First-principles data

hexagonal close-packed Zn, started as hcp
functional: DFT (PBEsol)
mean density of states in a window of roughly ±0.2 eV centred on EF: 0.180 states/eV per atom
mean magnitude of the group velocity on the Fermi surface: 14.66 10⁵ m/s
intraband plasma frequency ωp (isotropic average): 9.225 eV
Drude plasma frequency for light polarized in the basal plane: 8.535 eV
intraband plasma frequency ωp (E ∥ c): 10.47 eV
mean ρ0 × λ over crystal directions: 9.196 10⁻¹⁶ Ω m²
experiment: plasma energy = 10 eV

MnP-type NiGe, -2% uniaxial strain along [001]
functional: r²SCAN+rVV10
mean density of states in a window of roughly ±0.2 eV centred on EF: 0.273 states/eV per atom
strain energy: 2.112 meV atom⁻¹
uniaxial normal stress (compression negative): -2.544 GPa

TaW4 (space group R-3m), +2% biaxial strain in the (11-20) plane, other dimensions held
functional: r²SCAN+SOC
mean density of states in a window of roughly ±0.2 eV centred on EF: 0.355 states/eV per atom
strain energy: 25.78 meV atom⁻¹
avg. in-plane stress (+ = tension): 12.23 GPa

monoclinic Zn2Ge2Bi3As (space group #5)
functional: LAK
mean density of states in a window of roughly ±0.2 eV centred on EF: 0.032 states/eV per atom

hexagonal NbPtZn (space group #187)
functional: DFT-LDA
mean density of states in a window of roughly ±0.2 eV centred on EF: 0.404 states/eV per atom
mean magnitude of the group velocity on the Fermi surface: 5.853 10⁵ m/s

hexagonal GdIr3Pt2 (space group #191)
functional: r2SCAN meta-GGA
mean density of states in a window of roughly ±0.2 eV centred on EF: 0.774 states/eV per atom
spin polarization P close to the Fermi level: 2.20 %
polycrystalline shear modulus in the Voigt-Reuss-Hill approximation: 102.1 GPa
Hill-averaged Young's modulus: 268.0 GPa
stiffness matrix element C11: 350.5 GPa
stiffness matrix element C12: 183.1 GPa

hexagonal TiMo4AlC2 (space group #187), on the lattice of TiNb4AlC2
functional: DFT (PBEsol)
mean density of states in a window of roughly ±0.2 eV centred on EF: 0.730 states/eV per atom

cubic HfZr3C (space group #221)
functional: TM
mean density of states in a window of roughly ±0.2 eV centred on EF: 1.182 states/eV per atom

tetragonal TiNbMoAl (space group #99), +1.8% shear strain between [001] and [110]
functional: r²SCAN+SOC
mean density of states in a window of roughly ±0.2 eV centred on EF: 0.473 states/eV per atom
mean magnitude of the group velocity on the Fermi surface: 2.890 10⁵ m/s
strain energy: 1.320 meV atom⁻¹
τ: 1.358 GPa

L10 FePt, +1% uniaxial strain along [100]
functional: r²SCAN+rVV10
mean density of states in a window of roughly ±0.2 eV centred on EF: 0.626 states/eV per atom
mean magnitude of the group velocity on the Fermi surface: 5.269 10⁵ m/s
spin polarization P close to the Fermi level: -57.37 %
largest single-site spin moment (m_max): 3.256 μ_B
strain energy: 1.417 meV atom⁻¹
uniaxial normal stress (compression negative): 3.222 GPa
experiment: FePt (P4/mmm): ordered moment = 2.8 μB (for Fe, by neutron diffraction, on a bulk sample)

tetragonal Pd2Ni (space group #139), +1% uniaxial strain along [001]
functional: HSE06 hybrid DFT
mean density of states in a window of roughly ±0.2 eV centred on EF: 0.296 states/eV per atom
spin polarization P close to the Fermi level: -33.82 %
largest single-site spin moment (m_max): 1.363 μ_B
strain energy: 0.486 meV atom⁻¹
uniaxial normal stress (compression negative): 1.240 GPa

tetragonal MgZr3 (space group #139), -1.5% biaxial strain in the (001) plane
functional: HSE06 hybrid DFT
remark: doubtful: the average over energy may be far from the value at the Fermi level itself, and can even change the other way
mean density of states in a window of roughly ±0.2 eV centred on EF: 0.601 states/eV per atom

orthorhombic Mo2RhAg (space group #47)
functional: DFT (PBEsol)
mean density of states in a window of roughly ±0.2 eV centred on EF: 0.779 states/eV per atom
mean magnitude of the group velocity on the Fermi surface: 3.960 10⁵ m/s
polycrystalline shear modulus in the Voigt-Reuss-Hill approximation: 110.7 GPa
Hill-averaged Young's modulus: 287.4 GPa
VRH Poisson's ratio: 0.297
speed of sound (longitudinal, polycrystalline): 5.862 km s⁻¹

orthorhombic TiPtPd2 (space group #63)
functional: r2SCAN meta-GGA
mean density of states in a window of roughly ±0.2 eV centred on EF: 0.321 states/eV per atom

tetragonal TiPt2Ag (space group #139)
functional: HSEsol
mean density of states in a window of roughly ±0.2 eV centred on EF: 0.338 states/eV per atom
mean magnitude of the group velocity on the Fermi surface: 6.223 10⁵ m/s

Ru3Sb2 (space group P-3m1)
functional: DFT-LDA
mean density of states in a window of roughly ±0.2 eV centred on EF: 0.843 states/eV per atom

orthorhombic Sn5Ge4Si (space group #44), at 2 GPa
functional: vdW-DF-C09
mean density of states in a window of roughly ±0.2 eV centred on EF: 0.074 states/eV per atom

orthorhombic Sc2Ru3In (space group #65)
functional: r²SCAN+SOC
mean density of states in a window of roughly ±0.2 eV centred on EF: 0.935 states/eV per atom

yuanjiangite (AuSn), +3% uniaxial strain along [1-100], other dimensions held
functional: r²SCAN+D3(BJ)
mean density of states in a window of roughly ±0.2 eV centred on EF: 0.326 states/eV per atom
mean magnitude of the group velocity on the Fermi surface: 11.79 10⁵ m/s

ZrS (space group P4/nmm), +2% biaxial strain in the (001) plane, other dimensions held
functional: r2SCAN meta-GGA
remark: doubtful
mean density of states in a window of roughly ±0.2 eV centred on EF: 0.679 states/eV per atom
mean magnitude of the group velocity on the Fermi surface: 4.779 10⁵ m/s

rhombohedral BaRuPb2O6 (space group #148)
functional: revTPSS
mean density of states in a window of roughly ±0.2 eV centred on EF: 0.290 states/eV per atom
spin polarization P close to the Fermi level: 70.53 %
largest single-site spin moment (m_max): 1.348 μ_B

LaYAl2In2 (space group P-3m1)
functional: DFT-LDA
mean density of states in a window of roughly ±0.2 eV centred on EF: 0.516 states/eV per atom

Hf3TiN (space group Pm-3m)
functional: rSCAN
mean density of states in a window of roughly ±0.2 eV centred on EF: 0.934 states/eV per atom

rhombohedral Ir3Au (space group #166)
functional: WC
mean density of states in a window of roughly ±0.2 eV centred on EF: 0.905 states/eV per atom
mean magnitude of the group velocity on the Fermi surface: 5.314 10⁵ m/s